DFT results

formula  symmetry  case  method  remark  result  experiment
hexagonal CaPd5  P6/mmm, hexagonal  on the lattice of CaCu5  GGA-PBEsol  -  density of states within about 0.2 eV of the Fermi level 0.655 states/eV per atom  -
trigonal TiNbCrN3  P-3m1, trigonal  P-3m1 order with 0% unlike pairs  PET-OMat-S (machine-learned potential)  -  energy relative to the P3m1 order 7.563 meV/atom  -
MoReTe4  Cm  +1.5% shear strain between [010] and [100]  LDA  -  density of states within about 0.2 eV of the Fermi level 0.444 states/eV per atom  -
monoclinic HfTi2GeO8  Pm, monoclinic  -  r2SCAN+rVV10  -  volume 17.1 Å³/atom  -
β-quartz germanium dioxide  -  at 4 GPa  r²SCAN  -  volume 15.8 Å³/atom  GeO2 (P42/mnm) at ambient pressure: volume = 9.26 Å³/atom (diffraction)
tetragonal ordered In0.5Ga0.5As  P-4m2, tetragonal  on the lattice of InGaP2  PBE+D3(BJ)  without LO-TO splitting  top optical phonon 289 cm-1  -
fcc titanium  -  -  GGA-PBEsol  -  elastic constant C44 60.25 GPa  -
rutile chromium dioxide  P42/mnm, tetragonal  started as Pnnm  MACE-MPA-0 (machine-learned potential)  -  energy relative to the rutile structure 0.000 meV/atom  -
InAlPAs  P-4m2  -  GFN1-xTB (tight binding)  -  volume 23.9 Å³/atom  -
TiMoRu3Co3  P4mm  at 6 GPa  TPSS  -  density of states within about 0.2 eV of the Fermi level 1.116 states/eV per atom  -
orthorhombic PbBiFeTiO6  Imm2, orthorhombic  -1% biaxial strain in the (100) plane  GGA-PBEsol  -  hole mass (harmonic mean over directions) 1.879 m_e; largest spin moment on one atom 3.859 μB; energy relative to the unstrained cell 1.762 meV/atom; mean in-plane stress, positive in tension -1.840 GPa  -
cubic AgSb3  Pm-3m, cubic  -  GGA-PBE  doubtful  density of states within about 0.2 eV of the Fermi level 0.601 states/eV per atom; mean Fermi velocity 6.459 10⁵ m/s  -